AM05 predicts that MoPt2-type VPt2 in Immm has a V spin magnetic moment m_s of 0.00 μB.
HSE06 predicts that eskolaite (chromia) (on the r2SCAN structure) (remark: on the structure from r²SCAN, of the electrons alone, at long wavelengths) has a refractive index of 2.29 and a refractive index anisotropy (Δn) of 0.0448. Measurements on it find a refractive index of 2.5 (at 589.3 nm, 293 K).
vdW-DF3-opt2 predicts that W10O29 in P2/m has a W spin magnetic moment m_s of 0.00 μB.
r²SCANh predicts that zinc blende indium phosphide has an incompressibility of 71 GPa. Experiment gives it a bulk modulus of 72.47 GPa.
HSE06, corrected for spin-orbit coupling gives scheelite-type sodium periodate in I4_1/a a heat of formation of -0.5 eV/atom. As measured, it has a formation enthalpy of -429 kJ/mol (298 K).
PBE predicts that orthorhombic FeLuO3 in Pnma (remark: in its own antiferromagnetic order) has a magnetic moment per atom of 0.0 μB per atom. Measurements on FeLuO3 (Pnma) find a saturation moment per atom of 0.0108 μB (orthoferrite, in a saturating field, weak ferromagnetic moment of canted antiferromagnet).
optB88-vdW gives Zn2PN3 in Cmc21 a heat of formation of -0.5 eV/atom.
r²SCAN with independent particles and G0W0's gap, at long wavelengths predicts that wurtzite zinc oxide (on the r2SCAN structure) has a refractive index of 1.91 and a refractive index anisotropy (Δn) of 0.00963. Experimentally, it has a refractive index of 2.013 (zincite, at 589 nm) and a size of the birefringence of 0.016 (zincite, at 589 nm, natural crystal, 99.63% ZnO).
r²SCAN+rVV10 with independent particles and HSE06's gap predicts that rock salt rubidium chloride in Fm-3m (on the r2SCAN+rVV10 structure) has a high-frequency dielectric constant ε_∞ of 2.38. Measurements on it find an electronic permittivity of 2.18 (rock-salt, 300 K).
HSE06+D3 predicts that iridarsenite (IrAs2) in P21/c has a volume of 17 Å³ per atom. When it is measured, the volume is 17.34 Å³/atom (diffraction).
BLYP gives CeRhAs in Pnma a C33 of 175 GPa, a C44 of 21.5 GPa and a C66 of 24.1 GPa.
BEEF-vdW predicts that MgCs2Ge3Se8 in P2_12_12_1 has a heat of formation of -0.8 eV/atom.
PBE gives cobalt(II) fluoride in P4_2/mnm a G_iso of 31.3 GPa, a polycrystalline elastic modulus E of 85.2 GPa, a polycrystalline Poisson's ratio ν of 0.360, a C11 of 113 GPa, a C12 of 94.8 GPa and a C13 of 82.6 GPa. Measurements on CoF2 (P42/mnm) find a shear modulus of 37.71 GPa (rutile, 298 K, Hill average from single-crystal elastic constants, ultrasonic pulse) and a Poisson's ratio of 0.347 (rutile, 298 K, Hill average from single-crystal elastic constants, ultrasonic pulse).
rVV10 gives beta-pyrochlore Os2KO6 a lattice parameter a of 10.229 Å. Experimentally, Os2KO6 (Fd-3m) has a = 10.107 Å.
r²SCAN+rVV10 gives Cu3BiS3 in P2_12_12_1 an energy required to separate the solid into free neutral atoms of 3.74 eV/atom.
r²SCAN gives GaTi2 in P6_3/mmc a magnetic moment per atom of 0.2 μB per atom.
optB88-vdW predicts that CsCl-type InPd has a heat of formation of -0.5 eV/atom. Experimentally, it has a formation enthalpy of -0.6364 eV/atom (powder, 320 K, liquid-tin solution calorimetry).
vdW-DF2 predicts that osmium dioxide in P4_2/mnm has a magnetic moment per atom of 0.0 μB per atom.
vdW-DF2 predicts that rhombohedral bismuth triiodide has a heat of formation of -0.5 eV/atom. In the lab, it shows a formation enthalpy of -150 kJ/mol (298 K).
rev-vdW-DF2 gives KCN in Pmmn an incompressibility of 18 GPa. When KCN (NaCl type, Fm-3m) is measured, the bulk modulus is 14.3 GPa.
PET-OMat, Reuss's bound at 300 K, on a structure that the potential relaxed and DFT didn't predicts that body-centered orthorhombic beryllium hydride has an incompressibility of 20 GPa.
rev-vdW-DF2 predicts that sodium hydride in Fm-3m has a lattice parameter a of 4.811 Å. Experimentally, NaH (Fm-3m) has a = 4.89 Å (rock salt).
HSE06 with spin-orbit coupling predicts that Sr2SnSe5 in P21212 (on the r2SCAN+rVV10 structure) has a calculated bandgap of 1.7 eV.
HSE06 gives iodine monochloride in P2_1/c (remark: it relaxed far from the starting structure) a calculated bandgap of 3.1 eV.